Computed values

Within r²SCAN+D3(BJ)+SOC, Br2Cl4Cs2S [I4/mmm, tetragonal] is found to have a formation energy of -1.27 eV per atom.
Within HSE, Hg2InSbSr [C2/m, monoclinic] (remark: doubtful: it includes the strain energy of another functional's geometry) is found to have a formation energy of -0.42 eV per atom.
Within GGA-PBEsol, NbRu2Zr [Fm-3m, cubic] is found to have a formation energy of -0.39 eV per atom.
AlAsGaSb [Cm, monoclinic] was studied in GGA-PBEsol, where its formation energy equals -0.01 eV per atom.
Within MACE-MPA-0 (machine-learned potential), InPdPtSc [F-43m, cubic] is found to have a formation energy of -0.90 eV per atom.
AgLa2Sr [P4mm, tetragonal] was studied in HSE (remark: doubtful: it includes the strain energy of another functional's geometry), where its formation energy equals -0.08 eV per atom.
CuMg2 [Fddd, orthorhombic] was studied in PET-OMat-S (machine-learned potential), where its formation energy equals -0.11 eV per atom. Measurements on CuMg2 (Fddd) find a formation enthalpy of -0.0995 eV/atom (298 K).
Co3Fe2Ni2 [C2/m, monoclinic] was studied in MACE-MPA-0 (machine-learned potential), where its formation energy equals -0.01 eV per atom.
Pd2Pt8Rh [C2/m, monoclinic] was studied in r²SCAN, where its formation energy equals -0.02 eV per atom.
Ca4O6Ru [R-3c, rhombohedral] was studied in SevenNet-l3i5 (machine-learned potential), where its formation energy equals -2.41 eV per atom.
Within r²SCAN+D3(BJ), BaSrTe2 [R-3m, rhombohedral] is found to have a formation energy of -2.09 eV per atom.
CdCl6Sn [R-3, rhombohedral] was studied in revTPSS (remark: doubtful: it includes the strain energy of another functional's geometry), where its formation energy equals -0.97 eV per atom.
Within GGA-PBEsol, Cu4In4S4Se3Te [P1, triclinic] is found to have a formation energy of -0.39 eV per atom.
Within HSE, Ge3Pd2 [Pnma, orthorhombic] (remark: doubtful: it includes the strain energy of another functional's geometry) is found to have a formation energy of -0.38 eV per atom.
Within HSE, GeNb3 [Cmcm, orthorhombic] is found to have a formation energy of -0.36 eV per atom.
An ultrathin sheet of Mo2S3Te3W [Cm, monoclinic] (1L nanosheet) was studied in rVV10, where its formation energy equals -0.36 eV per atom.
Cu2NbZn3 [P4/mmm, tetragonal] was studied in MACE-MPA-0 (machine-learned potential) (remark: doubtful: it relaxed to a cell whose proportions differ from the given one's by over 8%), where its formation energy equals -0.10 eV per atom.
N4TiV2Zr [R-3m, rhombohedral] was studied in GGA-PBEsol, where its formation energy equals -1.48 eV per atom.
Within r²SCAN, O4VW [Pmn2_1, orthorhombic] is found to have a formation energy of -2.39 eV per atom.
An ultrathin sheet of PdSe6WZr [Cm, monoclinic] (1L nanosheet) was studied in r²SCAN+SOC (remark: doubtful: it includes the strain energy of another functional's geometry), where its formation energy equals -0.68 eV per atom.
Al2La3Mg [P4/mmm, tetragonal] was studied in rev-vdW-DF2 (remark: doubtful: it includes the strain energy of another functional's geometry), where its formation energy equals -0.29 eV per atom.
InAl2Ga3Te3Se3 [Cm] was studied in PET-OMAD-S+D3(BJ) (machine-learned potential), where its formation energy equals -0.38 eV per atom.
Within HSE, AlCrIn2O6 [R3, rhombohedral] is found to have a formation energy of -2.14 eV per atom.
Within r²SCAN, Fe2Ni [Pnma, orthorhombic] is found to have a formation energy of -0.02 eV per atom.
Within r²SCAN, Hf3N5Ti2 [I4/mmm, tetragonal] is found to have a formation energy of -1.89 eV per atom.
PtSi [I4/mcm, tetragonal] was studied in r²SCAN+SOC (remark: doubtful: it includes the strain energy of another functional's geometry), where its formation energy equals -0.57 eV per atom. Measurements on PtSi (Pnma) find a formation enthalpy of -120 kJ/mol (298.15 K).
Within SCAN+rVV10, Bi3InS6 [P2_1/m, monoclinic] (remark: doubtful: it includes the strain energy of another functional's geometry) is found to have a formation energy of -0.44 eV per atom.
Within r²SCAN, Os3RuSi2Ti2 [Pn-3m, cubic] is found to have a formation energy of -0.79 eV per atom.
AgCu2Sb3Sn3 [R3, rhombohedral] was studied in optB88-vdW, where its formation energy equals 0.08 eV per atom.
C40 TaGe2 [P6422] was studied in r²SCAN, where its formation energy equals -0.19 eV per atom.
Cu4Ni2Pt [R3m, rhombohedral] was studied in r²SCAN (remark: doubtful: it includes the strain energy of another functional's geometry), where its formation energy equals 0.01 eV per atom.
Within PET-OMat-S (machine-learned potential), Nb3Pt4Si4Ta [Pm, monoclinic] is found to have a formation energy of -0.81 eV per atom.